| formula | space group | case | method | remark | result | experimental value |
|---|---|---|---|---|---|---|
| Au3Ag8 | - | (100)-oriented film, film thickness ~9 Å, {510}-oriented with respect to the parent cubic axes, Pd in place of the outermost Ag | PBEsol | - | DOS near EF (about ±0.2 eV) 0.306 states/eV per atom | - |
| YGa2 | P6/mmm | - | BEEF-vdW | - | V/N 21.2 Å^3/atom | volume 21.10 Å³/atom (diffraction) |
| IrRuO4 | P21/c | - | revTPSS | - | DOS near EF (about ±0.4 eV) 0.563 states/eV per atom | - |
| CrB-type scandium monosilicide | Cmcm, orthorhombic | W_Sc center, 1 in every 14 substituted | r²SCAN | - | DOS near EF (about ±0.4 eV) 0.480 states/eV per atom | - |
| CaPt3Si | I4mm | (100) surface, 6.0 Å film | N12 | doubtful: it includes the strain energy of another functional's geometry | specific surface energy 1.40 J m-2 | - |
| fergusonite lutetium orthotantalate | C2/c, monoclinic | Co_Ta center, 1 in every 4 substituted | AM05 | doubtful | calculated maximum gap around the Fermi energy 1.316 eV | - |
| cubic Ta3Ru(110) surface | Fm-3m, cubic | slab thickness = 9.0 Å | MACE-MPA-0 (machine-learned potential) | - | specific surface energy 2.57 J m-2 | - |
| monoclinic Mo3Ge4Si2 | C2/m, monoclinic | Ga_Ge center (next to 3 Ge, 5 Mo and 2 Si), 1 in every 12 substituted | HSE06 | - | DOS near EF (about ±0.4 eV) 0.189 states/eV per atom | - |
| trigonal MgZrPd | P31m, trigonal | B_i^0 center, 27-atom supercell | rev-vdW-DF2 | doubtful: the average over energy may be far from the value at the Fermi level itself, and can even change the other way | DOS near EF (about ±0.4 eV) 0.755 states/eV per atom | - |
| BaNi2Zn3 | Cmcm | - | PBEsol | - | formation energy from the elements -0.23 eV/atom | - |
| orthorhombic LaIrIn4(001) surface | Pmma, orthorhombic | slab thickness = 22.3 Å | SOGGA | doubtful: it includes the strain energy of another functional's geometry | specific surface energy 1.05 J m-2 | - |
| monoclinic Bi3TeSe3 | P21/m, monoclinic | - | PBEsol | - | V/N 32.1 Å^3/atom | - |